According to GW (G₀W₀@r2SCAN), MgCd$_2$ZnSe$_4$ (Pm) (under an applied pressure of 1 GPa) has a computed smallest direct gap of 2.370 eV.

According to PBEsol+D3(BJ), Sr$_4$Au$_4$As$_3$P (Imm2) (remark: doubtful: the gap is so narrow that the bands may be crossed or inverted) has a computed smallest direct gap of 0.180 eV.

According to HSE06 hybrid DFT, wurtzite BeSe (P63mc) (+3% shear strain between [1-100] and [11-20]) has a computed smallest direct gap of 4.840 eV. In experiments on unstrained BeSe (zincblende, F-43m), the smallest direct gap is 5.5 eV (direct gap at zone centre).

According to HSE06 hybrid DFT, Ba$_2$HfSe$_4$ (I4/mmm) (under biaxial strain of +0.5% in the (001) plane) has a computed smallest direct gap of 1.393 eV, an energy relative to the unstrained cell of 0.536 meV/atom and a mean in-plane stress, positive in tension of 0.544 GPa.

According to AM05, MgZn$_3$S$_2$Te$_2$ (C2) (uniaxial strain ∥ [100]: -0.8%) has a computed smallest direct gap of 1.586 eV.

At the DFT-LDA level, LiZnSBr (P3m1) shows a computed smallest direct gap of 2.282 eV.

At the evGW0@PBEsol level, Ga$_2$O$_3$ (R3m) shows a computed smallest direct gap of 3.713 eV. Experiment gives Ga2O3 (β, C2/m) a smallest direct gap of 4.9 eV (ARPES).

According to DFT-LDA, ordered Ge$_{0.2}$Si$_{0.8}$C (I$\bar{4}$m2) (in the unit cell of SnSi$_4$C$_5$) has a computed smallest direct gap of 1.597 eV.

According to HSE06 hybrid DFT, AlBAs$_2$ (P$\bar{4}$m2) ((100) in-plane biaxial strain of -3%, no out-of-plane cell relaxation) has a computed smallest direct gap of 0.873 eV.

At the HSE06 hybrid DFT level, zinc-blende CdSe ((111) in-plane biaxial strain of +3%, no out-of-plane cell relaxation) shows a computed smallest direct gap of 1.282 eV. Experimentally, unstrained CdSe (zincblende, F-43m) has a band gap of 1.7 eV (300 K).

According to r2SCAN+rVV10, ZrCuSiAs-type LaZnAsO (P4/nmm) has a computed smallest direct gap of 0.840 eV. When LaZnAsO (P4/nmm) is measured, the band gap is 1.5 eV (tetragonal ZrCuSiAs-type, quoted from earlier work).

At the TPSSh level, SbBr$_3$ (P$\bar{1}$) (under an applied pressure of 2 GPa) shows a computed smallest direct gap of 2.606 eV.

At the SCAN+rVV10 level, half-Heusler ScPtSb ((110) in-plane biaxial strain of -3%, no out-of-plane cell relaxation) shows a computed smallest direct gap of 1.308 eV.

At the HISS level, Sc$_2$TaAsO$_8$ (Cmmm) shows a computed smallest direct gap of 3.944 eV, a hole mass (harmonic mean over directions) of 1.895 m_e, a shear modulus (Hill average) of 118.1 GPa, a Young's modulus (Hill average) of 301.4 GPa, a Poisson's ratio (Hill average) of 0.276 and a longitudinal speed of sound in a polycrystal of 8.004 km/s.

At the RS-DDH level, Rb$_2$AuInBr$_4$ (P2/m) shows a computed smallest direct gap of 4.569 eV.

At the HSE06 hybrid DFT level, MgCdSeTe (R3m) (in the unit cell of MgZnSeTe) shows a computed smallest direct gap of 2.016 eV.